Computed values

PBEsol+D3(BJ) run on α-CF₄ (remark: doubtful) finished: directionally averaged hole effective mass (harmonic mean) = 7.916 m_e
r2SCAN run on tetragonal TiRu₅Al₄ (space group P4/mmm), at 2.5 GPa finished: volume per atom = 13.4 Å^3/atom
r2SCAN+rVV10 run on monoclinic GeH₂Cl₂ (space group C2/m) (remark: doubtful) finished: directionally averaged hole effective mass (harmonic mean) = 3.520 m_e
PET-OMat-S (machine-learned potential) run on tetragonal Ni₄Zn₃ (space group I4/mmm) finished: E_f = -0.12 eV per atom
r2SCAN+D3(BJ) run on monoclinic C₈H₁₈N₂O₄ (space group C2/m), at 2 GPa finished: a = 13.26 Å, lattice parameter b = 6.382 Å, unit cell dimension c = 5.595 Å, density ρ = 1.481 g cm⁻³, mean nearest-neighbour (NN) spacing = 1.116 Å, smallest first-neighbour distance of hydrogen = 1.058 Å [measured: C8H18N2O4 (C2/m): a = 13.17, b = 7.182, c = 5.798 Å (single crystal, 298 K, single-crystal X-ray diffraction, on the paper's own axes)]
SevenNet-0 (machine-learned potential) run on rhombohedral BaScB₂O₆ (space group R3̄), uniaxial ε_[11̄00] = +2%, ε⊥ = 0 finished: strain-induced change in total energy = 2.354 meV/atom, uniaxial normal stress (compression negative) = 2.746 GPa
HSE06 run on rhombohedral Au₈SF₆ (space group R3̄) finished: calculated Eg (direct) = 1.111 eV
r2SCAN run on tetragonal Sc₃CoZn₂ (space group P4/mmm) finished: E_f = -0.41 eV per atom